DFT results

r2SCAN+D4 run on monoclinic NiP2 (C2/c, monoclinic) finished: volume = 14.5 Å³/atom [expt.: volume = 14.59 Å³/atom (diffraction)]
DFT (r2SCAN) run on MgCu2-type ZrFe2 finished: volume = 14.9 Å³/atom [expt.: volume = 14.83 Å³/atom (diffraction)]
revPBE+D3 run on NdScO3 (Pnma, orthorhombic) finished: electronic permittivity = 4.88
B3LYP run on alpha-Ti (P6_3/mmc, hexagonal) finished: volume = 17.4 Å³/atom [expt.: volume = 17.66 Å³/atom (diffraction)]